DFT results

* MnTiHfCa3O9 (P3m1, #156): DFT (r2SCAN) net spin moment 0.20 μB per atom
* Al5FePdSr (Imm2, #44): PET-OMat-S (machine-learned potential) lowest zone-centre optic mode frequency (negative when imaginary) 68.55 cm^-1
* Hg8S6TeSe (Pm, #6): Stillinger-Weber (force field) B0 62 GPa
* Mn4FePtNi4 (P4mm): DFT (PBEsol) DOS near EF (about ±0.2 eV) 0.898 states/eV per atom, spin polarization near the Fermi level -22.64 %, GH 53.33 GPa, isotropic Young's modulus in the Voigt–Reuss–Hill (VRH) scheme 145.1 GPa, stiffness matrix element C11 206.9 GPa, stiffness matrix element C12 187.8 GPa
* chalcopyrite silver gallium diselenide, shear strain of +2.25% between the [001] and [110] directions: DFT (PBEsol) optical absorption threshold at 10 per micron 1.778 eV, reflectivity at 589 nm 35.13 %, refractive index at a wavelength of 589 nm 3.578, k at 589 nm 1.052, refractive index at a wavelength of 193 nm 1.844, k at 193 nm 2.111; vs measured: unstrained AgGaSe2 (chalcopyrite, I-42d): refractive index 2.57
* chalcopyrite AgAlS2 (I-42d), at 1 GPa: HSE12 computed Eg 3.61 eV; vs measured: AgAlS2 (I-42d) at ambient pressure: band gap 3.19 eV (single crystal, 300 K, thermoreflectance)
* Pd4NiRh (Amm2, #38): vdW-DF2 DOS near EF (about ±0.2 eV) 1.704 states/eV per atom, spin polarization near the Fermi level -58.74 %, largest local spin magnetic moment μ_spin 1.207 Bohr magnetons
* SnPb3MgTe5 (R3m, #160): MACE-MPA-0 (machine-learned potential) formation enthalpy -0.48 eV/atom
* Rh3MnAs4 (Pm): hybrid DFT (HSE06) net spin moment 0.48 μB per atom
* Cu2HgGeSe3Te (Ama2): vdW-DF-C09 (remark: doubtful: it includes the strain energy of another functional's geometry) relative energy E_rel (reference: Cm ordering) 6.163 meV/atom
* GaSbO4 (gallium antimonate) (C2/m, #12), shear strain of +1.5% between the [010] and [001] directions: DFT (PBEsol) CBM effective mass 0.22 m_0
* FeNiAs (P-62m): SevenNet-0 (machine-learned potential) stiffness matrix element C44 8.23 GPa, Poisson's ratio (Voigt–Reuss–Hill average) 0.431, speed of sound (longitudinal, polycrystalline) 3.995 km/s, polycrystalline transverse sound velocity 1.388 km/s, Debye temperature ΘD from the average sound velocity 202.6 K
* AlMg2Si2 (Immm, #71), uniaxial strain ε = +1.6% along [010]: WC DOS near EF (about ±0.2 eV) 0.371 states/eV per atom
* C4H16Cl4FeN2 (P2_1/c, #14), at 1.5 GPa: r2SCAN+D3(BJ) d_max from Fe to its first coordination shell 2.311 Å, relative volume change -9.917 %
* Heusler AlCo2Ta: DFT (PBEsol) formation enthalpy -0.48 eV/atom
* AgPSe2 (R-3m, #166): DFT (r2SCAN) DOS near EF (about ±0.2 eV) 0.162 states/eV per atom, ⟨vF⟩ 4.522 10⁵ m/s